First-principles data

crystal  symmetry  system  functional  remark  formation energy [eV/atom]  observed
Ge2SnSiO8  Pmmm  -  PBE  doubtful: it includes the strain energy of another functional's geometry  -1.72  -
In4NP3  Amm2, no. 38  -  LDA  -  -0.09  -
Sn3Al intermetallic  P-6m2, no. 187  -  PBE  -  0.14  -
IrCuAl intermetallic  C2/m, no. 12  -  r²SCAN  -  -0.42  -
CaZn5O6  R3  -  PBE+D3(BJ)  doubtful: it includes the strain energy of another functional's geometry  -1.67  -
ordered Hf0.5Ti0.5O2  P-4m2, no. 115  -  revPBE  -  -3.06  HfTiO4 (orthorhombic alpha-PbO2 type, disordered, Pbcn): formation enthalpy -2034 kJ/mol (powder, 298 K, oxide-melt solution calorimetry with tabulated oxide enthalpies)
Sc5VN6 (scandium vanadium nitride)  P-3m1, no. 164  -  PBEsol  -  -1.95  -
GaAlO3 (gallium aluminum oxide)  Pnma, no. 62  -  r2SCAN+D4  doubtful: it includes the strain energy of another functional's geometry  -2.69  -
LaScO3  P3m1  -  PBE  -  -3.35  -
tantalum(V) oxide  Pbam, no. 55  -  PBEsol  doubtful: it includes the strain energy of another functional's geometry  -2.79  Ta2O5 (phase not stated): formation enthalpy -2090 kJ/mol, or -3.09 eV/atom (298 K)
ReSeTe  P63mc, no. 186  -  LDA  doubtful: it includes the strain energy of another functional's geometry  0.05  -
ordered K0.4Na0.6Cl  I4/mmm, no. 139  -  PBE  doubtful: it includes the strain energy of another functional's geometry  -1.86  -
WSiC2  P3m1  P3m1 order with 38% unlike pairs  PBEsol  -  0.26  -
platinum diarsenide  P-3m1, no. 164  -  r2SCAN+rVV10  doubtful: it includes the strain energy of another functional's geometry  -0.21  PtAs2 (Pa-3): formation enthalpy -175.7 kJ/mol (powder, 298 K, torsion effusion decomposition pressures)
TiSi3O8  Pmm2, no. 25  -  PBE  -  -2.62  -
MoRu  R-3m  -  vdW-DF-cx  -  0.13  -
MoSi2-type Au2Al  I4/mmm  -  r²SCAN  -  -0.32  Au2Al (γ): formation enthalpy -104.7 kJ/mol
SrHgPbSe3 (strontium mercury lead selenide)  P-6, no. 174  -  PBE  -  -0.53  -
NbSrO2S  P4/mmm, no. 123  -  LDA  -  -2.60  -
ordered GaP0.8As0.2  I-4m2, no. 119  -  PBE+D3  doubtful: it includes the strain energy of another functional's geometry  -0.42  -
MoGeC2  P3m1, no. 156  -  PET-OMAD-S (machine-learned potential)  -  0.53  -
In3PSb2  I-4m2, no. 119  -  PBE  -  -0.12  -
alpha-dicobalt silicide  -  ferromagnetic configuration  r2SCAN+rVV10  doubtful: it includes the strain energy of another functional's geometry  -0.36  Co2Si (Pnma): formation enthalpy -27.6 kcal/mol, or -0.399 eV/atom (298 K, listed as formation energy)
La2RuAlO6  P4/mmm  -  r2SCAN+rVV10  doubtful: it includes the strain energy of another functional's geometry  -3.03  -